Calculated properties

Cd₂MgSTe₂ [Cm] by B3LYP => calculated lowest direct band-gap energy E_dir 2.201 eV
Zr₂ScZn [P4mm] by r²SCAN => in-plane ρ_0 × λ (⊥ c) 16.45 10⁻¹⁶ Ω m²
Cd₂SSe [I4₁/amd], at p = 2 GPa by HSE => volume per atom 21.1 Å3/atom
CdNa₂KH₅ [Immm] by r2SCAN+D4 (remark: without LO-TO splitting) => top zone-centre optical mode 1417 1/cm
ZnBaAsH [P3m1] by r²SCAN => D_calc 5.607 g/cc, average distance from each atom to its closest neighbor 2.136 Å, cell length a 4.334 Å, unit cell dimension c 5.073 Å, avg. NN distance at the As site (3 neighbors) 2.546 Å
Pb₆S₂Te₃Se [Amm2] by optB86b-vdW (remark: doubtful: the cell and its end members may not have kept one structure) => ΔE_mix vs. I4/mmm Pb₃SSe₂ and I4/mmm Pb₃STe₂ 11.94 meV atom⁻¹
ZnBeTe₂ [P-4m2], uniaxial [110] strain of +0.8% by HSE12s => calculated electronic band gap 2.58 eV
Gd3ScO [Pm-3m], -2.4% biaxial strain in the (001) plane by r²SCAN (remark: not the ground state; without LO-TO splitting) => top zone-centre optical mode 305 1/cm
Mg2NiPd [Fm-3m] by GGA-PBEsol => min. optical phonon freq. at Γ (imag. as negative) 129.5 1/cm
AlMnV [I4mm] by DFT-LDA => ΔE_f -0.33 eV per atom
TiZrHf₂N₄ [P4mm] by HISS => volume per atom 11.1 Å3/atom
Cd5HgZn2Se8 [P3m1] by r²SCAN (remark: without LO-TO splitting) => top zone-centre optical mode 226 1/cm
BiSn₂MgAs [Cmc2₁] by HSE => calculated electronic band gap 0.00 eV
Sc2GeO5 [Cmc21] by HSE => ΔE_f -2.91 eV per atom
Rh₃Sb [P6₃/mmc] by GGA-PBEsol => elastic stiffness coefficient c33 400.9 GPa, elastic stiffness coefficient c44 42.31 GPa, VRH Poisson's ratio 0.358, speed of sound (longitudinal, polycrystalline) 5.259 km/s, polycrystalline shear wave velocity 2.470 km/s, elastic Debye temperature θ_D 336.3 K
Ga₄Cr [Im-3m] by SCAN (remark: doubtful) => D(E) averaged from about 0.4 eV below to about 0.4 eV above E_F 0.171 states/eV per atom
ZnLaAsO [R-3m] by HSE => calculated electronic band gap 1.69 eV [measured: ZnLaAsO (phase not stated): band gap 1.5 eV (approximate)]
SnGe₂N₄ [Imma], biaxially strained by +1.5% in the (010) plane by PET-OMat-S (machine-learned potential) => isotropic average of the lattice thermal conductivity tensor at 300 K 16.40 W/(m K), isotropic average of the lattice thermal conductivity tensor at 300 K in the absence of isotopic disorder 17.02 W/(m K)
Pt₃Pd₃La₄Ca₂ [I4/mmm] by PET-MAD-S 1.6 (machine-learned potential) => ΔE_f -0.95 eV per atom
K₃NaBr₄ [Cmmm] by MS1 => volume per atom 34.6 Å3/atom
rubidium bisulfide [P2₁/m] by HSE => calculated electronic band gap 4.24 eV
PdFe₃B₂ [Fmm2] by HSE => D(E) averaged from about 0.4 eV below to about 0.4 eV above E_F 0.304 states/eV per atom, spin polarisation in the vicinity of the Fermi level -19.32 %, largest single-site spin moment (m_max) 3.184 μ_B
orthorhombic cadmium diphosphide by r²SCAN (remark: without LO-TO splitting) => top zone-centre optical mode 464 1/cm [measured: CdP2 (P43212): highest zone-centre phonon 465.7 cm⁻¹ (single crystal, infrared reflectance)]
AuH4WNS4 [I-4] by DD-PBE0+SOC => calculated electronic band gap 2.40 eV